Rb2PdF5 (space group P4/mmm), at a pressure of 5 GPa by SOGGA → atomic volume 16.2 Å³ per atom
K2TaBiO6 (space group Fm-3m) by MACE-MPA-0 (machine-learned potential) → atomic volume 14.3 Å³ per atom
In3GaSe2S2 (space group R3m) by rVV10 → atomic volume 27.6 Å³ per atom
dititanium monoxide (space group Pnnm) by PET-OMat-S (machine-learned potential) → atomic volume 12.2 Å³ per atom
SrNiAuCd (space group R3m), +4.5% biaxial strain parallel to (11-20) by HISS → atomic volume 24.9 Å³ per atom
Ca2MgSe3 (space group Cc) by MACE-MPA-0 (machine-learned potential) → atomic volume 32.7 Å³ per atom
zincblende zinc(II) oxide, +4.5% strain applied along the [001] axis by r²SCAN → atomic volume 11.9 Å³ per atom [experiment: unstrained ZnO (P63mc): volume = 11.80 Å³/atom (diffraction)]
CaCdAsH (space group P6_3mc), +1.5% strain applied along the [11-20] axis by r²SCAN → atomic volume 20.4 Å³ per atom
Pb2Cd3STe4 (space group R3m) by rev-vdW-DF2 → atomic volume 38.7 Å³ per atom
K2PtSb2 (space group Cmcm) by MACE-MPA-0+D3(BJ) (machine-learned potential) → atomic volume 31.3 Å³ per atom
In2AlGa3As4Sb2 (space group Cm) by r²SCAN → atomic volume 26.8 Å³ per atom
Hg3SSe2 (space group P3m1), at 8 GPa by r²SCAN → atomic volume 25.3 Å³ per atom
SrPdAu4 (space group P-6m2) by r2SCAN+SOC → atomic volume 20.5 Å³ per atom
La3SnO (space group Pm-3m) by r²SCAN → atomic volume 25.9 Å³ per atom
Pt3S4Te2 (space group C2/m) by r2SCAN+D3(BJ) → atomic volume 21.9 Å³ per atom
NbNi5 (space group Cmmm) by r²SCAN → atomic volume 11.5 Å³ per atom
Ba3Ti2S6 (space group I4/mmm), -0.5% biaxial strain in the (001) plane by r²SCAN (remark: doubtful) → atomic volume 25.7 Å³ per atom
MgBeZn2Te4 (space group P3m1) by MS1 → atomic volume 28.4 Å³ per atom
K3Br2ClF6 (space group C2/m) by GGA-PBEsol → atomic volume 23.6 Å³ per atom
RuPd (space group P-3m1) by r2SCAN+rVV10 → atomic volume 14.1 Å³ per atom
hexagonal cadmium(II) telluride, -0.75% biaxial strain parallel to (11-20) by MS1 → atomic volume 34.8 Å³ per atom [experiment: unstrained CdTe (F-43m): volume = 34.01 Å³/atom (diffraction)]
RbLiZnF6 (space group P312) by HSE → atomic volume 15.9 Å³ per atom
ZnCu7 (space group Fm-3m) by vdW-DF-cx → atomic volume 11.7 Å³ per atom
H4SnP2F2 (space group C2/m), -3% biaxial strain in the (001) plane by r2SCAN+D3(BJ) → atomic volume 13.9 Å³ per atom